Calculated properties

| crystal | space group | theory | volume [A^3/atom] | expt. |
|---|---|---|---|---|
| K4BeAs2 | #166 | r2SCAN | 34.3 | volume = 34.33 Å³/atom (diffraction) |
| Na5Hg3 | #55 | PBE | 28.1 | - |
| NaPrMn2O6 | #31 | r2SCAN | 10.4 | - |
| ordered Cs0.5Na0.5LaO2 | #10 | r2SCAN+rVV10 | 19.3 | - |
| LiNi3O4 | #65 | HSE06 | 8.8 | - |
| Gd3Ni2 | C2/m | r2SCAN | 23.1 | volume = 23.18 Å³/atom (293 K, diffraction) |
| UNb5B4 | P4/m | PBE | 13.2 | - |
| LiFeO2 | Pnnm | HSE06 | 8.6 | - |